| Formula | Space group | System | measured | Method | Remark | Result |
|---|---|---|---|---|---|---|
| LiAgAl2Se4 (lithium silver aluminum selenide) | I-4, no. 82 | - | - | HSE06 | - | formation enthalpy -1.01 eV per atom |
| Hf2GaN (hafnium gallium nitride) | P63/mmc, no. 194 | +1.5% [1-100] uniaxial strain, lateral dimensions fixed | - | WC | doubtful | electronic DOS in a window of about ±0.2 eV centered on the Fermi energy 0.306 states/eV per atom |
| Ag4Sn | C2/m | - | - | PET-MAD-S 1.6 (machine-learned potential) | doubtful | formation enthalpy 0.03 eV per atom |
| MoSiGe | P3212, no. 153 | - | - | r²SCAN | - | density ρ 7.694 g cm⁻³; ⟨d_NN⟩ 2.601 Å; length of lattice vector a 4.692 Å; unit cell dimension c 6.678 Å; average distance from Si to its 10 nearest neighbors 2.666 Å; average distance from Ge to its 10 nearest neighbors 2.669 Å |
| Heusler Co2MnGa | Fm-3m, no. 225 | +0.8% strain applied along the [110] axis | - | HSE06 | doubtful | softest optical mode frequency at q = 0 (negative if unstable) 174.8 cm⁻¹ |
| A15 V3Al | - | - | - | WC | - | electronic DOS in a window of about ±0.2 eV centered on the Fermi energy 1.905 states/eV per atom; largest local magnetic moment (spin contribution) 0.000 Bohr magnetons |
| VSn2S6 (vanadium tin sulfide) | R-3, no. 148 | - | - | r²SCAN+rVV10 | - | theoretical band-gap energy 0.00 eV |
| Au3NbS3Te | R3m, no. 160 | - | - | PET-OMat-S+D3(BJ) (machine-learned potential) | - | mean atomic volume 25.9 A^3/atom |
| V4Ni | C2/m | -3% biaxial strain in the (001) plane | - | PET-OMat-S (machine-learned potential) | - | energy relative to the unstrained structure 14.41 meV/atom; mean in-plane stress (negative in compression) -5.993 GPa |
| W-Pt-Al compound WPt5Al4 | P4/mmm, no. 123 | - | - | HSE06 | - | electronic DOS in a window of about ±0.2 eV centered on the Fermi energy 0.356 states/eV per atom |
| Hf-Zr-Cu-Au compound Hf2Zr8CuAu | I4/mmm, no. 139 | - | - | HSE06 | - | mean atomic volume 21.8 A^3/atom |
| Ga7NP3Sb3 | R3m | on the lattice of Ga7NP3As3 | - | HSEsol | - | theoretical band-gap energy 0.00 eV |
| Lu3AuO6 (lutetium gold oxide) | P-1, no. 2 | using the Lu3CuO6 cell parameters | - | r²SCAN | - | theoretical band-gap energy 2.35 eV |
| Ca2LaNbO6 | R3 | at 8 GPa | Ca2LaNbO6 (P21/c) at ambient pressure: static permittivity = 20.6 (ceramic, at 9.4 GHz) | r²SCAN | - | ε(0) 18.1 |
| orthorhombic NiGe | Pnma | +2% uniaxial strain along [001], other dimensions held | - | r²SCAN+rVV10 | - | electronic DOS in a window of about ±0.2 eV centered on the Fermi energy 0.322 states/eV per atom; energy relative to the unstrained structure 3.101 meV/atom; σ_uniaxial (tensile > 0) 3.668 GPa |
| Li2GeTe3 | Imm2, no. 44 | - | - | HSE06 | - | theoretical band-gap energy 0.61 eV |
| MoTaSnSe6 (molybdenum tantalum tin selenide) | P3m1, no. 156 | - | - | rVV10 | - | softest optical mode frequency at q = 0 (negative if unstable) 20.16 cm⁻¹ |
| Au-Ag compound Au3Ag2 | C2/m, no. 12 | - | - | SevenNet-l3i5 (machine-learned potential) | - | bulk modulus B 117 GPa |
| Rb2NaScCl6 (rubidium sodium scandium chloride) | Fm-3m, no. 225 | using the Rb2NaAlCl6 cell parameters | - | PBEsol | - | strong optical absorption onset E_onset at 10 μm⁻¹ 4.305 eV; power reflection coefficient at 589 nm 9.510 %; index of refraction at 589 nm 1.892; extinction coefficient at 589 nm 0.000; index of refraction at 193 nm 1.916; extinction coefficient at 193 nm 0.635 |
| InAl3O6 (indium aluminum oxide) | R-3, no. 148 | - | - | PBEsol | - | mean atomic volume 10.1 A^3/atom |
| Al | P-62m | - | Al (Fm-3m): volume = 16.60 Å³/atom (diffraction) | mBEEF | - | mean atomic volume 16.5 A^3/atom |
| CaIr2As2 (calcium iridium arsenide) | I4/mmm, no. 139 | using the SrIr2As2 cell parameters | - | r²SCAN | - | ⟨d_NN⟩ 2.639 Å; Ca-site bond length averaged over the 16 nearest neighbours 3.493 Å |
| Cs2K2OI2 | I4/mmm, no. 139 | - | - | PBEsol | - | mean atomic volume 38.6 A^3/atom |
| K2NaGaI4 (potassium sodium gallium iodide) | P2/m, no. 10 | - | - | PBEsol | without LO-TO splitting | ω_max(Γ) 140 cm⁻¹ |